Computed values

Calculations on FePtPdNi (Pmm2) (+1.2% biaxial strain in the (001) plane) with EAM (force field) yield an energy relative to the unstrained cell of 1.577 meV/atom and a mean in-plane stress, positive in tension of 1.560 GPa. Calculations on ferruccite (NaBF4) (Cmcm) (+3.6% shear strain between [010] and [001]) with GGA-PBEsol yield a calculated band gap of 7.93 eV. Calculations on ordered Sn₀.₅Ge₀.₂₅Si₀.₂₅O₂ (Pmmm) (+2% biaxial strain in the (100) plane) with r²SCAN yield a lattice constant a of 2.962 Å, a lattice constant b of 6.579 Å, a lattice constant c of 6.603 Å, a density of 6.015 g/cm³, a mean distance to the nearest neighbour of 1.933 Å and a shortest distance from Si to its first shell of neighbours of 1.867 Å. With GFN1-xTB (tight binding), we obtain for ordered Ga₀.₇₅Al₀.₂₅As (Cm) (+3% uniaxial strain along [001]) a volume of 23.7 Å³ per atom. With vdW-DF-cx, we obtain for Ba₄Zr₃SnO₁₂ (P4/mmm) (+1% biaxial strain in the (001) plane) a mean electron mass of 0.58 electron masses. Calculations on CdZn3Te4 (Amm2) with GGA-PBE yield a calculated band gap of 0.83 eV. Calculations on cubic CaF₂ (+2% biaxial strain in the (001) plane) with PET-OMat-S+D3(BJ) (machine-learned potential) yield an energy relative to the unstrained cell of 5.959 meV/atom and a mean in-plane stress, positive in tension of 3.396 GPa. With HSE, we obtain for Pb₂TiSiO₆ (Fm-3m) a calculated smallest direct gap of 2.919 eV. With SevenNet-0 (machine-learned potential), we obtain for ScInN2 (C2/m) a lowest optical phonon at the zone centre (negative if imaginary) of 119.7 cm⁻¹. Calculations on SrZn₂ (Fd-3m) with revPBE yield a density of states within about 0.2 eV of the Fermi level of 0.726 states/eV per atom. When InAs (F-43m) is measured, the volume is 27.79 Å³/atom (diffraction). With GGA-PBEsol, we obtain for wurtzite InAs (P63mc) a volume of 28.8 Å³ per atom. Calculations on ordered Si₀.₂₅Ge₀.₇₅ (P3m1) with GGA-PBEsol yield a calculated smallest direct gap of 0.222 eV. Calculations on SrCaAsI (Pmm2) with GGA-PBEsol yield a volume of 43.2 Å³ per atom. In experiments on IrSn (P63/mmc), a = 3.98 Å (B8_1). With GGA-PBEsol, we obtain for NiAs-type IrSn (P63/mmc) a density of 13.44 g/cm³, a mean distance to the nearest neighbour of 2.691 Å, a lattice constant a of 3.982 Å and a mean distance from the Ir site to its 8 nearest neighbours of 2.718 Å. With PBE0@PBE, we obtain for ordered ZnSn₀.₅Si₀.₅O₃ (R3) (-1.2% biaxial strain in the (0001) plane) a calculated smallest direct gap of 5.348 eV. Calculations on ordered Sn₀.₅₆₂₅Si₀.₄₃₇₅ (Cmm2) (-0.8% biaxial strain in the (001) plane) with GGA-PBEsol yield a volume of 27.4 Å³ per atom.